crystal	space group	case	experimental value	theory	remark	result
4H-GeC	P63mc	-1.5% uniaxial strain along [0001]	-	r2SCAN	-	unit-cell parameter a 3.230 angstrom; length of lattice vector c 10.42 angstrom; mass density 5.975 g/cm^3; ⟨d<sub>NN</sub>⟩ 1.961 angstrom; shortest C nearest-neighbour distance 1.956 angstrom; largest C–ligand distance in the first coordination shell 1.973 angstrom
monoclinic VMgI<sub>4</sub>	P2/m, monoclinic	-	-	BEEF-vdW	-	mean atomic volume 36.6 Å^3/atom
orthorhombic Ni<sub>4</sub>Pt<sub>3</sub>Co	Imm2, orthorhombic	under biaxial strain of +2% in the (100) plane	-	EAM (force field)	-	E(ε) − E(0) 3.944 meV atom⁻¹; mean in-plane stress σ<sub>∥</sub> (positive = tensile) 2.479 GPa
monoclinic BiSb<sub>3</sub>As<sub>4</sub>S<sub>4</sub>	Cm, monoclinic	-	-	r2SCAN+rVV10	doubtful: it includes the strain energy of another functional's geometry	formation energy -0.15 eV per atom
monoclinic lithium orthoantimonate (Li<sub>3</sub>SbO<sub>4</sub>)	C2/m, monoclinic	-	Li3SbO4 (P2/c): volume = 9.49 Å³/atom (293 K, diffraction)	PBEsol	-	mean atomic volume 9.4 Å^3/atom
rhombohedral VMn<sub>3</sub>Ag<sub>3</sub>S<sub>8</sub>	R-3m, rhombohedral	-	-	PBEsol	-	bulk modulus B<sub>0</sub> 61 GPa
tetragonal PbRuBa<sub>2</sub>S<sub>6</sub>	P4/mmm, tetragonal	-	-	HSE06	-	DOS within ~0.2 eV of E<sub>F</sub> 0.177 states/eV per atom; spin polarization around the Fermi energy -50.19 %; maximum spin magnetic moment on a single atom 2.176 μB
rhombohedral CuRb<sub>4</sub>CsSb<sub>2</sub>	R-3m, rhombohedral	shear strain of +2.25% between the [0001] and [1-100] directions	-	DD-r2SCANH	-	computed band-gap energy 1.77 eV
tetragonal Be<sub>4</sub>CsSb<sub>3</sub>	P4/mmm, tetragonal	-	-	r2SCAN	-	mass density 4.706 g/cm^3; ⟨d<sub>NN</sub>⟩ 2.670 angstrom; unit-cell parameter a 4.101 angstrom; length of lattice vector c 11.21 angstrom; average first-shell bond length around the Sb site 2.535 angstrom
monoclinic GaPt<sub>2</sub>Hg<sub>2</sub>	C2/c, monoclinic	-	-	PET-OMat-S (machine-learned potential)	-	mean atomic volume 19.8 Å^3/atom
tetragonal NiCo<sub>5</sub>MoTa	P4/mmm, tetragonal	-	-	PBEsol	-	net magnetic moment μ 0.10 Bohr magnetons per atom
orthorhombic Bi<sub>2</sub>InAlSc<sub>8</sub>N<sub>4</sub>	Imm2, orthorhombic	under biaxial strain of +3% in the (001) plane	-	HSE06	-	computed band-gap energy 0.00 eV
triclinic C<sub>12</sub>H<sub>11</sub>Cl<sub>3</sub>CoN<sub>6</sub>	P-1, triclinic	under an applied pressure of 0.5 GPa	-	HSE06+D3(BJ)	-	maximum spin magnetic moment on a single atom 2.628 μB
tetragonal Sn<sub>4</sub>Au<sub>3</sub>Ba<sub>2</sub>As	P-4m2, tetragonal	-	-	rMS-RPBEl	-	formation energy -0.64 eV per atom
KAuCl4	C2/c	at the lattice parameters of RbAuCl4	-	r2SCAN	-	hole effective mass (harmonic mean over directions) 2.931 m_0
CsRbMnCl4Br2	I-4m2	on the lattice of CsKMnCl4Br2	-	HSE06	-	computed band-gap energy 1.47 eV
monoclinic C<sub>16</sub>H<sub>10</sub>ZnN<sub>4</sub>S<sub>4</sub>	C2, monoclinic	+2% (010) biaxial strain, out-of-plane dimension fixed	-	r2SCAN+D3(BJ)-ATM	-	hole effective mass (harmonic mean over directions) 4.439 m_0; E(ε) − E(0) 0.607 meV atom⁻¹; mean in-plane stress σ<sub>∥</sub> (positive = tensile) 0.394 GPa
cubic tetramanganese nitride (Mn<sub>4</sub>N)	Pm-3m, cubic	+1.6% strain along the [111] axis, no transverse cell relaxation	unstrained Mn4N (Pm-3m): saturation moment per atom = 0.24 μB (0 K, magnetization)	LDA	-	net magnetic moment μ 0.32 Bohr magnetons per atom
tetragonal InPd<sub>4</sub>Mn<sub>3</sub>	I4/mmm, tetragonal	-	-	r2SCAN	not the ground state	DOS within ~0.2 eV of E<sub>F</sub> 0.338 states/eV per atom; spin polarization around the Fermi energy -19.02 %; maximum spin magnetic moment on a single atom 4.150 μB
trigonal AlCo<sub>3</sub>Mn<sub>5</sub>Nb<sub>3</sub>	P3m1, trigonal	-	-	r2SCAN	-	mean atomic volume 12.4 Å^3/atom
trigonal Ag<sub>3</sub>NiCo<sub>2</sub>	P3m1, trigonal	under biaxial strain of -1% in the (0001) plane	-	PBEsol	-	ε<sub>zz</sub> (z normal to the (0001) plane) 0.736 %
monoclinic SnPb<sub>3</sub>Se<sub>4</sub>	C2/m, monoclinic	-	-	vdW-DF-cx	-	mean atomic volume 29.0 Å^3/atom
BiVO4	Cmcm	-	-	r2SCAN	doubtful: two programs disagree under PBEsol	193 nm extinction coefficient 1.656
B2 AlPd	Pm-3m, cubic	uniaxial strain ε = -1% along [111]	-	rev-vdW-DF2	-	DOS within ~0.2 eV of E<sub>F</sub> 0.316 states/eV per atom; average v<sub>F</sub> 10.51 10⁵ m/s; E(ε) − E(0) 1.049 meV atom⁻¹; uniaxial stress σ (positive in tension) -2.380 GPa
trigonal Rh<sub>2</sub>SrBaO<sub>6</sub>	P3m1, trigonal	-	-	r2SCAN	-	DOS within ~0.2 eV of E<sub>F</sub> 0.569 states/eV per atom
orthorhombic InRhMg<sub>2</sub>	Cmcm, orthorhombic	shear strain of +1.2% between the [001] and [010] directions	-	PBEsol	-	DOS within ~0.2 eV of E<sub>F</sub> 0.431 states/eV per atom; E(ε) − E(0) 0.348 meV atom⁻¹; tangential stress 0.512 GPa
orthorhombic Hf<sub>3</sub>B<sub>4</sub>	Immm, orthorhombic	under an applied pressure of 5 GPa	-	LDA	doubtful: the average over energy may be far from the value at the Fermi level itself, and can even change the other way	DOS within ~0.2 eV of E<sub>F</sub> 0.398 states/eV per atom
monoclinic sulfur (S)	P2<sub>1</sub>/c, monoclinic	uniaxial strain ε = -1.2% along [001]	-	rev-vdW-DF2	-	hole effective mass (harmonic mean over directions) 1.155 m_0; E(ε) − E(0) 0.191 meV atom⁻¹; uniaxial stress σ (positive in tension) -0.141 GPa
Ru2FeAl	Fm-3m	+0.8% biaxial strain in the (110) plane	-	MACE-MPA-0 (machine-learned potential)	not the ground state	E(ε) − E(0) 2.236 meV atom⁻¹; mean in-plane stress σ<sub>∥</sub> (positive = tensile) 3.273 GPa
KVSe2	P63/mmc	-	-	r2SCAN	-	formation energy -0.97 eV per atom
rhombohedral graphite (C)	R-3m	+2% uniaxial strain along [0001]	-	rev-vdW-DF2	-	E(ε) − E(0) 0.319 meV atom⁻¹; uniaxial stress σ (positive in tension) 0.710 GPa
Zr4MoN4	I4/m	-	-	PET-OMAD-S (machine-learned potential)	-	formation energy -1.63 eV per atom